Computed values

When Al (aluminum) (+1.6% equibiaxial strain in (111)) is calculated with LDA, the density of states within about 0.2 eV of the Fermi level is 0.389 states/eV per atom, the mean Fermi velocity is 14.87 10⁵ m/s, the Drude plasma energy (mean over directions) is 12.58 eV, the Drude plasma energy (in the basal plane) is 12.74 eV, the Drude plasma energy (along c) is 12.24 eV and the resistivity times mean free path, ρλ (mean over directions) is 4.957 10⁻¹⁶ Ω m². Measurements on unstrained Al (Fm-3m) find a plasma energy of 14.98 eV, a plasma energy of 14.8 eV and a product of resistivity and mean free path of 7.6 10⁻¹⁶ Ω m² (single crystal, by Fuchs' model, residual resistivity against thickness).

We ran GGA-PBEsol on Cr3Si-type trimolybdenum silicide (remark: doubtful) and found that its density of states within about 0.2 eV of the Fermi level is 0.491 states/eV per atom.